- La2Lu2In2O (I4/mmm): PBEsol (remark: without LO-TO splitting) ω_max(Γ) 343 cm⁻¹
- C9H9NO2 (P-1), biaxially strained by -2.4% in the (001) plane: rVV10 average volume per atom 8.5 Å³ per atom; vs experimental value: unstrained C9H9NO2 (P-1): volume 9.20 Å³/atom (150 K, diffraction)
- Ga3Al3Sb2PAs3 (Cm), under uniaxial strain of -1.5% in the [100] direction: HSE06 calculated lowest direct bandgap 1.748 eV, hole effective mass (harmonic mean over directions) 0.195 m₀, energy relative to the unstrained structure 1.987 meV atom⁻¹, σ_uniaxial (tensile > 0) -1.692 GPa
- ScAg2Zn (Fm-3m): r2SCAN electronic DOS in a window of about ±0.2 eV centered on the Fermi energy 0.583 states/eV per atom, mean Fermi speed 5.543 10⁵ m/s, Voigt–Reuss–Hill shear modulus 22.58 GPa, Young's modulus E in the Hill approximation 62.90 GPa, C11 109.2 GPa, C12 92.44 GPa
- UNi4Zn (F-43m): r2SCAN+SOC electronic DOS in a window of about ±0.2 eV centered on the Fermi energy 1.208 states/eV per atom
- Tl2SnSeTe (P21/m): r2SCAN50 calculated lowest direct bandgap 2.570 eV, median of the energy distribution of optical transitions 4.817 eV
- Li6UO6 (R-3m), biaxially strained by +2% in the (0001) plane: r2SCAN (remark: doubtful) hole effective mass (harmonic mean over directions) 2.526 m₀
- HgCd7S6Se2 (P3m1): r2SCAN-L hole effective mass (harmonic mean over directions) 0.343 m₀
- Ti2MoWAg6Al6 (Fmmm), under uniaxial strain of -2.4% in the [010] direction: PET-OMAD-S (machine-learned potential) average volume per atom 15.8 Å³ per atom
- CrV2S6 (C2/m): r2SCAN+D3(BJ) average nearest-neighbor distance at the 6-coordinate Cr site 2.318 Å
- TeAsBr (P3m1), constrained to the TeAsI lattice: rev-vdW-DF2 hole effective mass (harmonic mean over directions) 0.916 m₀
- Nb5In11 (P4mm): MACE-MPA-0 (machine-learned potential) C44 24.31 GPa, Poisson's ratio (Hill) 0.372